Computed values

According to r²SCAN+rVV10, MoRhCo2 (space group P3m1) has a DOS within ~0.2 eV of EF of 0.811 states/eV per atom, a ⟨vF⟩ of 3.579 10⁵ m/s, a spin polarization near the Fermi level of -40.87 % and a max. atomic spin moment ms of 2.051 μB.

According to TASK, RbTlI2 (space group R3m, rhombohedral) has a calculated Eg^dir of 4.946 eV.

At the DFT-r2SCAN level, Hg substituting for Cd (site 1 of 3) in Cd3ZnTe4 (space group Pm) (1 in 12) shows an a-axis length of 7.480 Å, a unit cell dimension b of 4.539 Å, a cell parameter along the c axis of 7.898 Å, an average bond length at the dopant site (4 nearest neighbors) of 2.827 Å and a volume change per atom of 0.051 %.

According to r²SCAN-L, SrIr2SnSb (space group P4/nmm, tetragonal) has a DOS within ~0.2 eV of EF of 0.581 states/eV per atom.

According to r²SCAN+rVV10, MgNb2S4(001) (space group Pnnm, orthorhombic) (6.7 Å thick) has a specific surface energy of 1.74 J m⁻².

At the DFT-r2SCAN level, Cd3PtAu2 (space group P4/mmm, tetragonal) shows an a-axis length of 3.035 Å, a cell parameter along the c axis of 11.90 Å, a theoretical density of 14.03 g/cm3, an average nearest-neighbor distance ⟨dNN⟩ of 2.898 Å and a mean bond length at the Pt site for 12-fold coordination of 2.910 Å.

According to DFT-HSE06, V5Au(100) (space group Cmmm, orthorhombic) (6.5 Å thick) has a DOS within ~0.2 eV of EF of 0.814 states/eV per atom.

At the DFT-PBEsol level, HfSc7As4 (space group I-42m, tetragonal) shows a Debye characteristic temperature from elastic data of 398.4 K.

At the SevenNet-l3i5 (machine-learned potential) level, NbCo2Ni (space group R-3m, rhombohedral) shows a bulk modulus B of 208 GPa.

At the DSH level, In4Hf2SnO12 (space group P1, triclinic) shows a median energy of optical transitions of 11.18 eV.

According to DFT-HSE06, ZrAgAl(11-20) (space group P63/mmc, hexagonal) (9.1 Å thick) has a vacuum work function of 4.28 eV.

At the DFT (LDA) level, Fe6AlGaB (space group P-6, hexagonal) (remark: doubtful: it includes the strain energy of another functional's geometry) shows a formation energy of -0.21 eV atom⁻¹.

According to DFT (LDA), V_Zn^{0} (site 1 of 3) in CdZn3S4 (space group R3m, rhombohedral) (32-site supercell, all Δμ = 0 relative to the elemental phases) (remark: doubtful: it includes the strain energy of another functional's geometry) has a formation enthalpy of 4.15 eV.

At the HISS level, a sheet of MgMoO4 (space group C2/c) (2 layers) shows a calculated Eg^dir of 5.525 eV. Experimentally, MgMoO4 (C2/m) has an optical gap of 4.97 eV (the energy at which the edge's Urbach tails converge, from 100 to 500 K, by optical absorption, on a single crystal).

According to DFT-r2SCAN, YWC2(110) (space group Pnma, orthorhombic) (4.3 Å thick) has an average nearest-neighbor distance ⟨dNN⟩ of 2.046 Å, a distance between the top and bottom atomic planes of the slab of 4.177 Å and a minimum nearest-neighbour distance of 1.856 Å.

According to BEEF-vdW, Li_Zn in SrAu3Zn2 (space group P6/mmm, hexagonal) (doped with 16.7% lithium) has a DOS within ~0.4 eV of EF of 0.391 states/eV per atom.